First-principles data

When Ti5In (Cmmm) is calculated with MS-PBEl, the density of electronic states g(E) within roughly 0.2 eV on either side of the Fermi level is 1.314 states/eV per atom.

We ran r²SCAN+rVV10 on Mn3TeO6 (manganese orthotellurate) (R-3) and found that its R(589 nm) is 13.22 %, its refractive index n (λ = 589 nm) is 2.135, its absorption index k at 589 nm is 0.107, its refractive index n (λ = 193 nm) is 2.454 and its absorption index k at 193 nm is 0.733.

When CsKMg2BiSb (Aem2) is calculated with GGA-PBEsol, the cell volume per atom is 34.8 Å³ per atom.

When wurtzite magnesium telluride (P63mc) is calculated with LDA, the cell volume per atom is 32.2 Å³ per atom. As measured, it has a volume of 32.42 Å³/atom (diffraction).

We ran GGA-PBEsol on Cu2AuGaSe4 (I-42m) (under biaxial strain of -2% in the (100) plane) and found that its cell volume per atom is 21.8 Å³ per atom.

We ran r²SCAN on WFeNi6 (P4/mmm) (at 10 GPa) and found that its computed band gap is 0.00 eV.

When PbMnCdF6 (P312) is calculated with PET-OMat-S (machine-learned potential), the arithmetic mean of the Voigt and Reuss shear moduli is 20.12 GPa, the E_VRH is 54.16 GPa, the second-order elastic constant C11 is 95.33 GPa, the second-order elastic constant C12 is 54.50 GPa, the second-order elastic constant C13 is 49.07 GPa and the second-order elastic constant C33 is 57.65 GPa.

When AsS (arsenic monosulfide) (C2/c) is calculated with HSE06+D3(BJ), the computed lowest direct band-gap energy E_dir is 2.264 eV.

We ran GGA-PBEsol on CaFeCl5 (C2/c) (remark: not the ground state) and found that its E_form is -1.40 eV per atom.

We ran r²SCAN on InAl3AsSb3 (P3m1) (using the GaAl3AsSb3 cell parameters) and found that its average distance from each atom to its closest neighbor is 2.578 Å and its average distance from the In site to its 4 nearest neighbors is 2.663 Å.

When Mo3Se2S2 (C2/m) is calculated with r²SCAN, the density ρ is 6.848 g/cm3, the average distance from each atom to its closest neighbor is 2.425 Å, the lattice constant a is 13.51 Å, the b lattice parameter is 3.277 Å, the cell parameter along the c axis is 6.223 Å and the interaxial angle β in the conventional cell is 116.1 °.

When SiAs (silicon arsenide) (R3m) (using the SiP cell parameters) is calculated with HSE06+D3(BJ) (remark: doubtful: the gap is so narrow that the bands may be crossed or inverted), the computed band gap is 0.14 eV. Experimentally, unstrained SiAs (C2/m) has a band gap of 1.45 eV (powder, diffuse reflectance).

When Ca2ZnSb2 (C2/m) is calculated with GGA-PBEsol, the E_form is -0.72 eV per atom.

When CS2 (carbon disulfide) (Cmce) (1 GPa) is calculated with r²SCAN+D3(BJ) (remark: doubtful), the me* is 0.84 m0.

We ran GGA-PBEsol on MgMoMn2B4 (Pmmm) (remark: without LO-TO splitting) and found that its highest phonon wavenumber at q = 0 (without LO–TO splitting) is 864 cm^-1.

When Y6In2O (Fm-3m) is calculated with MACE-MPA-0 (machine-learned potential), the cell volume per atom is 25.9 Å³ per atom.

We ran EAM (force field) on TaPt6Pb (Amm2) (+0.5% biaxial strain in the (100) plane) (remark: doubtful: it relaxed to a cell whose proportions differ from the given one's by over 8%) and found that its cell volume per atom is 17.9 Å³ per atom.

We ran HSE on GeSn2Zn3O6 (P4mm) and found that its computed band gap is 2.28 eV.

When Nb3Ru3Ga2 (R3m) is calculated with PET-MAD-S 1.6 (machine-learned potential), the bulk elastic modulus is 201 GPa.

We ran LDA on molysite (FeCl3) (R-3) (remark: not the ground state; doubtful: the smearing may have much effect on the result) and found that its total magnetic moment per atom is 1.21 μ_B/atom.

When GeSb2S4 (R-3m) is calculated with r²SCAN+rVV10, the E_form is -0.12 eV per atom.

When MgSiB4 (Immm) is calculated with r²SCAN, the cell volume per atom is 9.0 Å³ per atom.

When Rh10SnGe5 (Pm) (+3% biaxial strain in the (001) plane) is calculated with MS-B86bl, the density of electronic states g(E) within roughly 0.4 eV on either side of the Fermi level is 0.552 states/eV per atom.

We ran r²SCAN on TiNi5Cu2 (I4/mmm) (under biaxial strain of +0.8% in the (001) plane) and found that its energy relative to the unstrained structure is 0.512 meV per atom and its ⟨σ∥⟩ (tension positive) is 1.163 GPa.

We ran GAM on Co2CuAl4 (R-3m) (remark: doubtful: it relaxed to a cell whose proportions differ from the given one's by over 8%) and found that its density of electronic states g(E) within roughly 0.2 eV on either side of the Fermi level is 0.610 states/eV per atom.

When Mo3NbAl2N2 (P3m1) is calculated with GGA-PBEsol, the computed band gap is 0.00 eV.

When Pd4Se (P-421c) is calculated with SevenNet-0 (machine-learned potential), the cell volume per atom is 16.3 Å³ per atom.

When C34H24Te2 (C2/c) is calculated with r²SCAN+D3(BJ), the me* is 1.28 m0.

When YPd6Sb (P4/mmm) is calculated with GGA-PBEsol, the cell volume per atom is 16.2 Å³ per atom.

When Na2InH5 (P4/mmm) is calculated with r²SCAN, the computed lowest direct band-gap energy E_dir is 1.227 eV.

We ran r²SCAN on NiRu3Co2 (Amm2) (under biaxial strain of +3% in the (100) plane) and found that its total magnetic moment per atom is 0.74 μ_B/atom.

When Sr2ScRuO6 (C2/m) is calculated with MACE-MPA-0 (machine-learned potential), the E_form is -2.62 eV per atom.